Calculated properties

DFT-HSE06 run on Pb8Se3Te5 (#115) finished: theoretical largest eigenvalue gap in the neighborhood of the Fermi level = 0.750 eV, theoretical gap between the highest occupied and lowest unoccupied levels = 0.750 eV
DFT-HSE06 run on 2H-silicon finished: theoretical largest eigenvalue gap in the neighborhood of the Fermi level = 0.996 eV, theoretical gap between the highest occupied and lowest unoccupied levels = 0.996 eV; vs measured: band gap 1.2 eV (4-layer polytype, optical transmission)
PBEsol+D3(BJ) run on Ag2GeS3 (#8) finished: theoretical largest eigenvalue gap in the neighborhood of the Fermi level = 0.594 eV, theoretical gap between the highest occupied and lowest unoccupied levels = 0.594 eV; vs measured: Ag2GeS3 (Cmc21): band gap 1.98 eV (optical absorption edge)
DFT-HSE06 run on RbKAuAs (#40), point defect Zn_Au, 1-in-8 replacement (remark: doubtful: the k-mesh, or the interpolation on it, may be too coarse) finished: theoretical largest eigenvalue gap in the neighborhood of the Fermi level = 1.147 eV, total spin moment per cell = 1 μ_B, maximum local spin moment = 0.039 μ_B
r2SCAN0 run on Ba2Sr2Sb2O (I4/mmm), Bi substituting for Sb, 1 in 10 finished: theoretical largest eigenvalue gap in the neighborhood of the Fermi level = 2.006 eV, theoretical gap between the highest occupied and lowest unoccupied levels = 2.006 eV
SOGGA run on In5GaP6 (#21), neutral point defect V_P (next to 1 Ga and 3 In), 24-atom host supercell finished: theoretical largest eigenvalue gap in the neighborhood of the Fermi level = 0.251 eV, theoretical gap between the highest occupied and lowest unoccupied levels = 0.000 eV
DFT-HSE06 run on CdGa5Al5O16 (Cm) finished: theoretical largest eigenvalue gap in the neighborhood of the Fermi level = 4.363 eV, theoretical gap between the highest occupied and lowest unoccupied levels = 4.363 eV
DFT-PBEsol run on Ge2Bi2Te5 (#1), point defect Br_Te (site 10 of 10), 1-in-20 replacement finished: theoretical largest eigenvalue gap in the neighborhood of the Fermi level = 0.239 eV, theoretical gap between the highest occupied and lowest unoccupied levels = 0.000 eV
DFT (LDA) run on Mg2BeCdS4 (#160) finished: theoretical largest eigenvalue gap in the neighborhood of the Fermi level = 1.918 eV, theoretical gap between the highest occupied and lowest unoccupied levels = 1.918 eV
DFT-HSE06 run on SrHfP2O8 (#12) finished: theoretical largest eigenvalue gap in the neighborhood of the Fermi level = 6.613 eV, theoretical gap between the highest occupied and lowest unoccupied levels = 6.613 eV
DFT-HSE06 run on PtGeTe (#29) finished: theoretical largest eigenvalue gap in the neighborhood of the Fermi level = 0.327 eV, theoretical gap between the highest occupied and lowest unoccupied levels = 0.327 eV
DFT-HSE06 run on Sr2ScTaO6 (C2/m), Mo substituting for Ta, 1 in 4 finished: theoretical largest eigenvalue gap in the neighborhood of the Fermi level = 1.986 eV, theoretical gap between the highest occupied and lowest unoccupied levels = 1.853 eV, total spin moment per cell = 1 μ_B, maximum local spin moment = 0.580 μ_B
r2SCAN+rVV10 run on Sc2In3Ga3N8 (Cm) finished: theoretical largest eigenvalue gap in the neighborhood of the Fermi level = 1.469 eV, theoretical gap between the highest occupied and lowest unoccupied levels = 1.469 eV
r2SCAN0 run on In3P2Sb (Cm) (remark: doubtful) finished: theoretical largest eigenvalue gap in the neighborhood of the Fermi level = 1.082 eV, theoretical gap between the highest occupied and lowest unoccupied levels = 1.082 eV
DFT-HSE06 run on MgLu2TiO6 (#14) finished: theoretical largest eigenvalue gap in the neighborhood of the Fermi level = 5.006 eV, theoretical gap between the highest occupied and lowest unoccupied levels = 5.006 eV
DSH run on MgB2GeO6 (#148) finished: theoretical largest eigenvalue gap in the neighborhood of the Fermi level = 8.836 eV, theoretical gap between the highest occupied and lowest unoccupied levels = 8.836 eV
DFT-HSE06 run on CuSi2P3 (Cm) finished: theoretical largest eigenvalue gap in the neighborhood of the Fermi level = 0.296 eV, theoretical gap between the highest occupied and lowest unoccupied levels = 0.296 eV
DFT-HSE06 run on LT-TiPtGe finished: theoretical largest eigenvalue gap in the neighborhood of the Fermi level = 1.644 eV, theoretical gap between the highest occupied and lowest unoccupied levels = 1.644 eV
r2SCAN+D3(BJ) run on SbBrCl3 (P1), S substituting for Br (site 1 of 2), 1 in 6 finished: theoretical largest eigenvalue gap in the neighborhood of the Fermi level = 1.952 eV
N12-SX run on Sc2MnS4 (#141), point defect Y_Sc, 1-in-8 replacement (remark: not the ground state) finished: theoretical largest eigenvalue gap in the neighborhood of the Fermi level = 1.603 eV, theoretical gap between the highest occupied and lowest unoccupied levels = 1.603 eV, total spin moment per cell = 20 μ_B, maximum local spin moment = 4.282 μ_B
HSEsol run on Hg4SiSe6 (Cc), Ge substituting for Si, 1 in 4 finished: theoretical largest eigenvalue gap in the neighborhood of the Fermi level = 0.629 eV, theoretical gap between the highest occupied and lowest unoccupied levels = 0.629 eV
DFT-PBEsol run on LuGaB2O6 (#148) finished: theoretical largest eigenvalue gap in the neighborhood of the Fermi level = 4.829 eV, theoretical gap between the highest occupied and lowest unoccupied levels = 4.829 eV
DFT-HSE06 run on Mg3Sc2SiO8 (#8), neutral point defect Mg_Sc (site 1 of 2), 28-atom host supercell finished: theoretical largest eigenvalue gap in the neighborhood of the Fermi level = 3.853 eV, theoretical gap between the highest occupied and lowest unoccupied levels = 1.517 eV, total spin moment per cell = 1 μ_B, maximum local spin moment = 0.727 μ_B
DFT (LDA) run on Zr3TiO8 (#42), point defect Bi_Zr (4-fold site), 1-in-6 replacement finished: theoretical largest eigenvalue gap in the neighborhood of the Fermi level = 2.223 eV, theoretical gap between the highest occupied and lowest unoccupied levels = 0.000 eV